| Formula | Space group | Case | Functional | Calculated lowest direct band-gap energy E<sub>dir</sub> [eV] | experiment |
|---|---|---|---|---|---|
| orthorhombic tridymite (SiO<sub>2</sub>) | C222<sub>1</sub>, #20 | -2% uniaxial deformation along [001] | HSE06@PBE | 7.401 | unstrained SiO2 (P42/mnm): optical gap = 8.75 eV (single crystal, 290 K, optical absorption threshold) |
| trigonal HfSnS<sub>4</sub> | P-3m1, #164 | at the lattice parameters of HfSnSe<sub>4</sub> | HSE | 2.609 | - |
| WMoSe2Te2 | P3m1 | -0.8% uniaxial strain along [1-100] | HSE | 1.718 | - |
| monoclinic AlTaCl<sub>8</sub> | P2, #3 | - | HSE03 | 3.656 | - |
| orthorhombic LaLuO<sub>3</sub> | Pnma, #62 | - | PBE0@PBE | 8.277 | optical gap = 5.6 eV (at an unstated temperature, on a single crystal) |
| orthorhombic SnGe<sub>2</sub>SiO<sub>8</sub> | Pmmm, #47 | under biaxial strain of +1.5% in the (001) plane, other dimensions fixed | PBE0@PBE | 3.471 | - |
| trigonal Al<sub>3</sub>P<sub>2</sub>Sb | P3m1, #156 | - | r²SCAN+rVV10 | 1.105 | - |
| monoclinic Sc<sub>2</sub>InN<sub>3</sub> | C2/m, #12 | - | GGA-PBE | 1.179 | - |
| cubic Al<sub>3</sub>InP<sub>4</sub> | P-43m, #215 | -0.5% equibiaxial strain in (001) | r²SCAN+D3(BJ) | 2.020 | - |
| InAlSb2 | P3m1 | - | GW (G0W0@PBE) | 1.011 | - |
| orthorhombic InB<sub>3</sub>N<sub>3</sub>P | Pmm2, #25 | - | r²SCAN+D3(BJ) | 0.441 | - |
| SnSi7C8 | R3m | +1% biaxial strain in the (0001) plane | GGA-PBE | 2.116 | - |
| rutile SnO<sub>2</sub> | P4<sub>2</sub>/mnm, #136 | +2% equibiaxial strain in (001) | GW (G0W0@PBE) | 1.609 | SnO2 (P42/mnm): band gap = 3.7 eV (n-type) |
| monoclinic Mg<sub>5</sub>CdO<sub>6</sub> | C2/m, #12 | - | PBE+D3 | 2.997 | - |
| Ba2ZrS4 | I4/mmm | - | GGA-PBEsol | 0.710 | - |
| trigonal B<sub>2</sub>NP | P3m1, #156 | - | PBE0 | 2.534 | - |